First-principles data

formula	space group	case	theory	remark	calculated band gap [eV]	measured
Cs2RuO2Cl4	I4/mmm	(101) facet, 11.6 Å thick layer	r2SCAN+rVV10	-	1.61	-
Hf2NiC	Cmcm	(110) facet, 9.8 Å thick layer	DFT (r2SCAN)	-	0.00	-
ZrTiTe3	P2_1/m	-	SOGGA	-	0.00	-
B4PAsBi2	R3m	-	M08-HX	doubtful	2.54	-
Mg3Ir2PtIn3	P-62m	-	TM	-	0.00	-
ordered InAs0.5Sb0.5	P4/nmm	-	HISS	-	0.00	InAs0.5Sb0.5 (alloy, zinc blende, F-43m): band gap 0.11 eV (film, 5 K, magneto-infrared transmission)
Hg3S2Se	Cc	(010) facet, 19.0 Å thick layer	hybrid DFT (HSE06)	-	0.79	-
Sr4Pb4S4Te3Se	R3m	-	hybrid DFT (HSE06)	-	2.28	-